{"formula": "Nb2OsNiSn2", "sg": "I-42d", "xc": "MS1", "theoretical smallest direct gap [eV]": 0.627}
{"formula": "Al4AsP3", "sg": "P3m1, #156", "xc": "GW (G₀W₀@PBE)", "theoretical smallest direct gap [eV]": 2.869}
{"formula": "SnO", "sg": "Pmn21, #31", "case": "+0.75% shear, axes [100] and [010]", "xc": "HISS", "theoretical smallest direct gap [eV]": 3.091, "expt.": "unstrained SnO (P4/nmm): smallest direct gap 2.27 eV"}
{"formula": "AlAs", "sg": "P42/mnm", "case": "-2.4% uniaxial strain along [110]", "xc": "M11", "theoretical smallest direct gap [eV]": 6.250, "expt.": "unstrained AlAs (F-43m): smallest direct gap 3.0 eV (300 K)"}
{"formula": "rhombohedral AlLaO3", "case": "-1% uniaxial deformation along [11-20]", "xc": "r2SCAN meta-GGA", "theoretical smallest direct gap [eV]": 4.127, "expt.": "unstrained AlLaO3 (R-3c): band gap 5.6 eV (single crystal, optical measurement)"}
{"formula": "Al2S3", "sg": "C2/m", "case": "-2% biaxial strain in the (001) plane", "xc": "rVV10", "theoretical smallest direct gap [eV]": 2.218, "expt.": "unstrained Al2S3 (α, P61): band gap 4.1 eV (300 K)"}
{"formula": "CaHN", "sg": "Pnma, #62", "xc": "GW (G₀W₀@PBE)", "theoretical smallest direct gap [eV]": 3.713}
{"formula": "CdHg3S4", "sg": "R3m", "case": "at 0.5 GPa", "xc": "HSE12", "theoretical smallest direct gap [eV]": 1.017}
{"formula": "CdCN2", "sg": "I-42d", "case": "-1.5% biaxial strain in the (100) plane", "xc": "GLLB-SC", "theoretical smallest direct gap [eV]": 4.904}
{"formula": "Li4HCl2Br", "sg": "P2/m, #10", "xc": "HSE06 hybrid DFT", "theoretical smallest direct gap [eV]": 5.096}
{"formula": "InBiTe2", "sg": "R3m", "xc": "HSE06 hybrid DFT", "theoretical smallest direct gap [eV]": 0.671}
{"formula": "SnCuLa3Se7", "sg": "P63, #173", "case": "biaxial ε∥ = -2.4%, (0001) plane", "xc": "mBEEF", "theoretical smallest direct gap [eV]": 1.504}
{"formula": "WPbO5", "sg": "Cm, #8", "case": "in the SnWO5 lattice", "xc": "optB86b-vdW", "theoretical smallest direct gap [eV]": 1.720}
{"formula": "Ga2HgSe2", "sg": "R-3m, #166", "xc": "MN15", "theoretical smallest direct gap [eV]": 3.439}
{"formula": "SnSr4S5", "sg": "R-3m, #166", "xc": "PBEsol0", "theoretical smallest direct gap [eV]": 3.048, "VRH shear modulus G [GPa]": 34.90, "E_VRH [GPa]": 86.96, "elastic stiffness coefficient c11 [GPa]": 100.1, "elastic stiffness coefficient c12 [GPa]": 29.78, "elastic stiffness coefficient c13 [GPa]": 40.35}
{"formula": "GeSiO4", "sg": "I41md, #109", "case": "-2% uniaxial deformation along [110]", "xc": "rev-vdW-DF2", "theoretical smallest direct gap [eV]": 3.350}
{"formula": "BiCsTe2", "sg": "R3m, #160", "xc": "M05", "theoretical smallest direct gap [eV]": 2.966}
{"formula": "ZnMg3O4", "sg": "R-3m, #166", "case": "+1.6% uniaxial deformation along [1-100]", "xc": "sX-LDA", "theoretical smallest direct gap [eV]": 5.088}
{"formula": "Sr4GeS5", "sg": "I4, #79", "case": "pressurized to 4 GPa", "xc": "HSE06 hybrid DFT", "theoretical smallest direct gap [eV]": 3.311}
{"formula": "PF3", "sg": "Ama2, #40", "xc": "HSE06+D3", "theoretical smallest direct gap [eV]": 7.517}
{"formula": "Cd2ZnSe3", "sg": "Imm2", "xc": "DD-r2SCANH", "theoretical smallest direct gap [eV]": 2.043, "expt.": "Cd2ZnSe3 (alloy, P63mc): band gap 1.99 eV (295 K, photoluminescence)"}
{"formula": "CdRb3H5", "sg": "I4/mcm, #140", "case": "biaxial ε∥ = +0.8%, (001) plane", "xc": "HSE06 hybrid DFT", "theoretical smallest direct gap [eV]": 4.241}
{"formula": "SrN6", "sg": "Fddd, #70", "xc": "HSE06 hybrid DFT", "theoretical smallest direct gap [eV]": 5.003}
{"formula": "K4IBrCl2F4", "sg": "Amm2, #38", "case": "biaxial ε∥ = -3%, (001) plane", "xc": "ωB97X", "theoretical smallest direct gap [eV]": 8.338}